How well do first-principles methods describe half-Heusler TiPtGe (F-43m)?

Lattice constant a. Calculations give 5.988 Å with DFT-PBE, 5.872 Å with DFT (LDA), 5.918 Å with DFT-PBEsol, 5.93 Å with DFT-HSE06 and 5.95 Å with DFT-r2SCAN. Measurements give 5.935 Å (powder, diffraction).